PrCoGe3 (I4mm): calculated and measured properties

Lattice constant c: experiment: 9.829 Å (single crystal, 300 K, single-crystal X-ray diffraction) | calculated: PBEsol 9.749 Å
Lattice constant a: experiment: 4.309 Å (single crystal, 300 K, single-crystal X-ray diffraction) | calculated: PBEsol 4.234 Å